[DFT-HSE06] MgZn3O4 (space group R-3m, #166), at 8 GPa: computed minimum vertical band gap = 3.668 eV [experiment: Mg0.25Zn0.75O (alloy, wurtzite, P63mc): band gap 3.8 eV (film, 300 K, optical absorption)]